Ta3WTi2C6 [P-3m1, #164], [11-20] axis strained uniaxially by -0.5% by DFT-HSE06 -> density of states within about 0.4 eV of the Fermi level 0.256 states/eV per atom, energy relative to the unstrained cell 0.457 meV/atom, uniaxial stress, positive in tension -2.767 GPa
ZrTiVN3 [P-3m1, #164], ordered P-3m1 structure with 33% unlike-atom pairs by rSCAN (remark: doubtful: it includes the strain energy of another functional's geometry) -> energy relative to the P3m1 order -3.087 meV/atom
Ba2UCoS6 [Fm-3m, #225] by DFT-PBEsol (remark: without LO-TO splitting) -> highest zone-center phonon 370 cm⁻¹
TiCo3Ni5 [Imm2, #44] by DFT-r2SCAN (remark: doubtful) -> formation energy -0.1 eV per atom
UPtPb [P-62m, #189] by optB86b-vdW -> computed band gap 0.0 eV
Cu3AgPd5 [I-4m2, #119] by PET-OMAD-S (machine-learned potential) -> elastic constant C44 17.03 GPa, Poisson's ratio (Hill average) 0.441, longitudinal speed of sound in a polycrystal 4.039 km/s, transverse speed of sound in a polycrystal 1.311 km/s, elastic Debye temperature 177.2 K
SiGe [Pmma, #51] by PET-MAD-S 1.6 (machine-learned potential) -> bulk modulus 78 GPa
InS (indium(II) sulfide) [F-43m, #216], under 1.5 GPa pressure by MACE-MPA-0 (machine-learned potential) -> volume 29 Å³ per atom; vs experiment: InS (Pnnm) at ambient pressure: volume 23.29 Å³/atom (diffraction)
Pb4O2TeSe [Amm2, #38] by WC -> hole mass (harmonic mean over directions) 0.456 m_e
Sb4As2SeS2 [P1, #1], P1 site ordering by optB88-vdW (remark: doubtful: it includes the strain energy of another functional's geometry) -> energy relative to the C2/m order -6.093 meV/atom
Ba2Ag2SnSe4S [Cm, #8] by DFT-PBEsol -> density of states within about 0.2 eV of the Fermi level 0.171 states/eV per atom
PbZnSSe [R-3m, #166] by PET-MAD-S 1.6 (machine-learned potential) (remark: without LO-TO splitting) -> highest zone-center phonon 237 cm⁻¹
HfZr4Zn [P4/mmm, #123], ε_biax = -0.75% in the (100) plane by PET-OMat-S (machine-learned potential) -> volume 21 Å³ per atom
TiNbCo4Ag2 [P-4m2, #115] by DFT (LDA) -> density of states within about 0.2 eV of the Fermi level 0.739 states/eV per atom, spin polarisation near the Fermi level -28.28 %, largest spin moment on one atom 0.192 μB
InSbSTe2 [Imm2, #44] by DFT-r2SCAN (remark: doubtful: it relaxed to a cell whose proportions differ from the given one's by over 8%) -> density of states within about 0.2 eV of the Fermi level 0.337 states/eV per atom
In4Sb2Se9 [Cm, #8] by M05-2X -> computed band gap 2.4 eV